Calculated properties

compound	symmetry	case	method	remark	result	experimental value
spinel cadmium aluminum sulfide	-	-	PBEsol	-	crystallographic density D_x 3.631 g/cc; mean distance to the closest neighbouring atom 2.433 Å; a 10.25 Å; average nearest-neighbor distance at the 4-coordinate Cd site 2.472 Å	density = 3.65 g/cm³ (spinel, metastable high-pressure phase, X-ray density), a = 10.24 Å (powder, experimental value quoted from ICSD 43025)
Hf₃MoN₄	P6̄m2, #187	-	r2SCAN	-	cell volume per atom 11.2 A^3/atom	-
AlBAs₂	R3m, #160	-	MACE-MPA-0 (machine-learned potential)	-	cell volume per atom 18.9 A^3/atom	-
vacancy-ordered double perovskite Rb2ZrCl6	Fm-3m	-	TPSS	doubtful	harmonic mean of the directional hole effective masses 1.696 m_0	-
B₄As₃N	P4̄3m, #215	-	PBEsol	doubtful: the gap is so narrow that the bands may be crossed or inverted	calculated band gap 0.14 eV	-
MgZn2O3	I4/mmm	-2.25% uniaxial strain along [001], other dimensions held	MS2	-	electron band mass 0.24 m_0	-
ordered CaTe₀.₂₅Se₀.₇₅	Pm3̄m, #221	-	PBEsol	-	crystallographic density D_x 4.059 g/cc; mean distance to the closest neighbouring atom 2.994 Å; a 5.988 Å; average distance between Se and its 6 nearest neighbours 2.994 Å; average distance between Te and its 6 nearest neighbours 2.994 Å	-
anti-rutile dititanium nitride	-	(001) biaxial strain, ε = +1.2%	PBEsol	-	strain along the (001) plane normal -0.553 %	-
δ-Al3Ni2	P-3m1	-	LDA	-	calculated band gap 0.00 eV	-
LiGaS2	I-42d	-	PBE0	-	calculated smallest direct gap 5.003 eV	LiGaS2 (orthorhombic Pna21): band gap = 4.15 eV (single crystal, optical absorption)
zinc-blende aluminium arsenide	F4̄3m, #216	uniaxially strained by -1% along [111]	PET-OMat-S (machine-learned potential)	-	isotropic average of the lattice thermal conductivity tensor at 300 K 73.95 W m-1 K-1; 300 K lattice thermal conductivity (LTC) transverse to the c axis 73.98 W m-1 K-1; lattice thermal conductivity κ_L along c at 300 K 73.89 W m-1 K-1; average lattice thermal conductivity of the isotopically pure crystal at 300 K 73.95 W m-1 K-1	unstrained AlAs (sphalerite, F-43m): thermal conductivity = 84 W/(m K) (300 K); unstrained AlAs (zincblende, F-43m): thermal conductivity = 0.91 W/(cm K) (300 K), thermal conductivity = 0.8 W/(cm K)
ordered Sc₀.₅In₀.₅N	P4/mmm, #123	under +3.6% shear between [001] and [110]	PBE	-	elastic strain energy 6.354 meV/atom; shear stress τ 4.588 GPa	-